Formula  Space group  Case  measured  Theory  Remark  Result
Ga2 S3  No. 44  -  Ga2 S3 (Cc): band gap 3.2 eV  LAK  -  calculated minimum vertical band gap 2.478 eV
Mg1 Se1  No. 136  external pressure of 1.5 GPa  -  GGA-PBEsol  without LO-TO splitting  ω_max(Γ) 317 1/cm
As4 Ga7 P2 Sb1  No. 160  -  -  r²SCAN  -  wavenumber of the lowest-lying optical phonon at the Brillouin zone centre (negative if imaginary) 34.05 1/cm; average κL at room temperature 23.35 W/(m·K); in-plane (⊥ c) lattice thermal conductivity at room temperature 26.64 W/(m·K); κL,c(300 K) 16.77 W/(m·K); κl,avg (300 K, no isotope scattering) 23.87 W/(m·K)
Be1 Hg1 S2  No. 26  -  -  PET-OMat-S (machine-learned potential)  -  mean atomic volume 19.8 Å3/atom
Cu5Si  Cmmm  -  -  vdW-DF2  -  mean atomic volume 13.2 Å3/atom
Ga1 Nb2 Ta1  No. 123  -  -  PET-OMAD-S (machine-learned potential)  -  B0 159 GPa
C2 Si1 Zr1  No. 31  -  -  HSE  -  density of states N(E) averaged over approximately EF ± 0.2 eV 0.119 states/eV per atom
monoclinic HfO2  No. 14  external pressure of 4 GPa  HfO2 (P21/c) at ambient pressure: highest zone-centre phonon 773 cm⁻¹ (Raman scattering)  GGA-PBEsol  without LO-TO splitting  ω_max(Γ) 765 1/cm
Ag1 P2  No. 14  under biaxial strain of +2% in the (100) plane, other dimensions fixed  -  GW (G₀W₀@r2SCAN)  -  calculated minimum vertical band gap 1.177 eV
Pt3 S2 Se4  No. 156  -  -  HSEsol+SOC  -  calculated Eg 0.00 eV
Zr3N  P6322  -  -  PET-OMat-S (machine-learned potential)  -  mean atomic volume 18.2 Å3/atom
Ag1 Au1 Sc1 Y1  No. 99  -  -  TPSS  doubtful: it includes the strain energy of another functional's geometry  formation enthalpy -0.55 eV atom⁻¹